Simulation summary

Pb3ZrTi2O9 (P4mm) ((001) in-plane biaxial strain of +2.25%) was studied in B3LYP, where its computed band gap equals 3.3 eV.
ordered Cd0.5Hg0.5O (P4/mmm) (uniaxially strained by +2.25% along [100], zero transverse strain) was studied in GGA-PBE, where its near-Fermi-level density of states (DOS, window half-width ≈ 0.2 eV) equals 0.152 states/eV per atom, its mean carrier speed at the Fermi energy equals 3.357 10⁵ m/s, its strain energy equals 3.662 meV/atom and its uniaxial tensile stress (negative in compression) equals 3.600 GPa.
ZrGa3 (I4/mmm) was studied in GGA-PBE (remark: doubtful), where its lowest zone-center optical phonon frequency (negative if imaginary) equals 54.80 1/cm.
When unstrained Ga0.5In0.5P (phase not stated) is measured, the band gap is 1.8 eV. Within LDA, CuAu-type Ga0.5In0.5P (ε_biax = +2.4% in the (001) plane, all other strains zero) is found to have a computed band gap of 0.7 eV.
Pt3Hg (Pm-3m) ((111) in-plane biaxial strain of -0.8%) was studied in LDA (remark: without LO-TO splitting), where its maximum zone-center phonon frequency (no LO-TO splitting) equals 191 1/cm.
Measurements on unstrained SrTiO3 (cubic perovskite, Pm-3m) find a smallest direct gap of 3.75 eV. Within GW (G0W0@PBE), cubic SrTiO3 ((001) in-plane biaxial strain of +4.5%) is found to have a computed E_g^dir of 3.392 eV.
CdSnF4 (R-3m) was studied in LDA, where its formation energy per atom equals -2.3 eV per atom.
ordered Cs0.5Rb0.5Au (Fm-3m) was studied in GGA-PBEsol, where its formation energy per atom equals -0.1 eV per atom.
PbSnTe2 (P4/mmm) (uniaxially strained by +1.5% along [100], zero transverse strain) was studied in PET-MAD-S 1.6 (machine-learned potential), where its lowest zone-center optical phonon frequency (negative if imaginary) equals -52.10 1/cm.
Experiment gives Mg0.5Zn0.5O (alloy) a band gap of 4.5 eV (film, metastable solid solution). ordered Mg0.5Zn0.5O (R-3m) was studied in HSE06@PBE, where its computed band gap equals 4.5 eV.
Within GGA-PBEsol, TiNbCN (P4/mmm) is found to have a formation energy per atom of -1.2 eV per atom.
Within SCAN, FeNiB2 (I-4m2) ((100) in-plane biaxial strain of +3.6%) is found to have a magnetic moment per atom of 0.4 μB per atom.
In the lab, Ni (phase not stated) at ambient pressure shows a band gap of 0 eV (a metal, no gap). Within WC, hcp Ni (P63/mmc) (at 4.5 GPa) is found to have a computed band gap of 0.0 eV.
Hf4ZrCN4 (R3m) (ε_biax = +2% in the (0001) plane, all other strains zero) was studied in LDA, where its computed band gap equals 0.0 eV.
Within GGA-PBE, rock-salt HfN (ε_biax = +3.6% in the (111) plane, all other strains zero) (remark: doubtful) is found to have a strain energy of 52.80 meV/atom.
In experiments on unstrained SiC (4H, P63mc), the density is 3.2 g/cm³. In experiments on unstrained SiC (P3m1), a = 3.08, c = 35.277 Å (diffraction). Within GGA-PBEsol, 14H-SiC ((0001) in-plane biaxial strain of -2.4%) is found to have a length of lattice vector a of 3.011 Å, a lattice constant c of 35.51 Å, a mass density of 3.345 g/cm3, an average nearest-neighbor distance ⟨d_NN⟩ of 1.856 Å, a shortest C–neighbor distance in the first coordination shell of 1.855 Å and a longest C bond length in the first coordination shell of 1.889 Å.
Within HSE06@PBE, rhombohedral CsGeCl3 (R3m) is found to have a computed band gap of 2.8 eV.
InGaAlAs3 (Cm) was studied in GGA-PBEsol, where its hole eff. mass (directional harmonic avg.) equals 0.093 m₀.
SbAlPAs (P3m1) was studied in GGA-PBEsol, where its mass density equals 3.957 g/cm3, its average nearest-neighbor distance ⟨d_NN⟩ equals 2.485 Å, its length of lattice vector a equals 3.878 Å, its lattice constant c equals 8.205 Å and its average of the 4 shortest interatomic distances from the Sb site equals 2.890 Å.
ZnHgSeTe (R3m) was studied in SevenNet-0 (machine-learned potential), where its polycrystalline shear modulus in the Voigt-Reuss-Hill approximation equals 12.06 GPa, its VRH-averaged elastic modulus E equals 32.98 GPa, its c11 equals 57.94 GPa, its c12 equals 31.60 GPa, its c13 equals 31.44 GPa and its c33 equals 70.71 GPa.
As measured, SnO (P4/nmm) has a volume of 17.46 Å³/atom (diffraction). α-SnO was studied in r2SCAN+rVV10, where its volume equals 17 A^3/atom.
Within PET-MAD-S 1.6 (machine-learned potential), ordered Si2.5Ge0.5N4 (Pm) (-1.5% [100] uniaxial strain) is found to have a volume of 11 A^3/atom.
Ga5AlN6 (Cm) ((001) in-plane biaxial strain of -3.6%) was studied in HSE06@PBE, where its computed E_g^dir equals 3.768 eV.
Within r2SCAN+SOC, cubic perovskite BaMoO3 is found to have a near-Fermi-level density of states (DOS, window half-width ≈ 0.2 eV) of 0.369 states/eV per atom.